| Crystal | Symmetry | System | measured | Method | Remark | Result |
|---|---|---|---|---|---|---|
| C₆H₈N₂O₂ | P2₁/c, no. 14 | +2% (010) biaxial strain | - | r²SCAN0 | - | calculated smallest direct gap 4.248 eV |
| InSbF6 | C2/m | - | - | r²SCAN | - | calculated smallest direct gap 3.900 eV |
| WSe₃O₁₂ | C2, no. 5 | under uniaxial strain of +2% in the [001] direction, other dimensions fixed | - | HSE | - | calculated smallest direct gap 1.476 eV; energy relative to the unstrained cell 3.233 meV/atom; uniaxial stress, positive in tension 5.970 GPa |
| CaCdO2 | P4/mmm | - | Cd0.5Ca0.5O (alloy, Fm-3m): optical gap = 2.83 eV | LDA | - | calculated smallest direct gap 1.070 eV |
| HgCd₄STe₄ | R3m, no. 160 | - | - | r²SCAN+SOC | doubtful: the gap is so narrow that the bands may be crossed or inverted | calculated smallest direct gap 0.071 eV |
| Sc₂Se₂Te | Immm, no. 71 | ε_biax = +1% in the (001) plane, all other strains zero | - | r²SCAN0 | - | calculated smallest direct gap 3.048 eV |
| Bi₂ScSeS₃Cl | Cm, no. 8 | +0.75% (001) biaxial strain | - | HSE | - | calculated smallest direct gap 2.837 eV; energy relative to the unstrained cell 0.695 meV/atom; mean in-plane stress, positive in tension 0.674 GPa |
| SnMg₄O₅ | I4, no. 79 | - | - | HSE | - | calculated smallest direct gap 3.696 eV |
| yttrium scandate | Pnma, no. 62 | uniaxial strain ∥ [001]: -3% | - | evGW0@r²SCAN | - | calculated smallest direct gap 7.283 eV; median energy of the optical transitions 11.32 eV |
| Bi₄As₂Se₃ | P3̄m1, no. 164 | uniaxial strain ∥ [11̄00]: -1.5% | - | r²SCAN+D4 | - | calculated smallest direct gap 0.620 eV |
| Zr₃GeO₈ | I4̄2m, no. 121 | 1.5 GPa | - | HSE12 | - | calculated smallest direct gap 6.521 eV |
| silicon monotelluride | C2, no. 5 | - | - | HSE06+D3 | - | calculated smallest direct gap 1.160 eV |